DFT results

When trigonal WSiC$_2$ (P3m1, no. 156) is calculated with revTPSS, the density of states within about 0.2 eV of the Fermi energy is 0.263 states/eV per atom and the mean magnitude of the group velocity on the Fermi surface is 4.680 10⁵ m/s.

When B3 beryllium selenide is calculated with r²SCANh, the calculated E$_{gap}$ is 3.63 eV. Experimentally, BeSe (F-43m) has a band gap of 4.2 eV.

We ran DFT (r2SCAN) on tetragonal CsBr$_2$F (P4/mmm, no. 123) ((001) plane strained biaxially by +2%) and found that its strain perpendicular to the (001) plane is -0.303 %.

We ran DFT (r2SCAN) on tetragonal Pt$_2$Si (diplatinum silicide) (I4/mmm, no. 139) (P = 7.5 GPa) and found that its relative volume change is -3.019 %.

When rhombohedral MgGeO$_3$ (magnesium metagermanate) (R-3c, no. 167) is calculated with DFT (PBEsol), the lowest zone-center optical phonon frequency (negative if imaginary) is -110.1 1/cm, the relative permittivity ε$_r$ (electronic contribution, averaged over directions) is 3.889, the static refractive index n(0) averaged over directions is 1.972 and the birefringence (n$_e$ − n$_o$) is -0.064. Experiment gives MgGeO3 (phase not stated) a refractive index of 1.741 (at 589 nm, least principal value).

When ScTi2B6 (R-3m) is calculated with DFT (PBE), the density of states within about 0.4 eV of the Fermi energy is 0.205 states/eV per atom and the formation energy referenced to the P6/mmm phases of TiB$_2$ and ScB$_2$ is 8.764 meV per atom.

We ran DFT-LDA on shandite-type Sn$_2$Ni$_3$S$_2$ and found that its atomic volume is 15.4 Å3/atom. Measurements on it find a volume of 16.25 Å³/atom (diffraction).

When rhombohedral potassium yttrium sulfide (KYS$_2$) (R-3m, no. 166) is calculated with PET-OMAD-S (machine-learned potential), the stiffness matrix element C44 is 27.23 GPa, the VRH Poisson's ratio is 0.231, the polycrystalline longitudinal sound velocity is 5.092 km/s, the transverse acoustic velocity v$_T$ in polycrystalline form is 3.012 km/s and the elastic Debye temperature θ$_D$ is 339.7 K.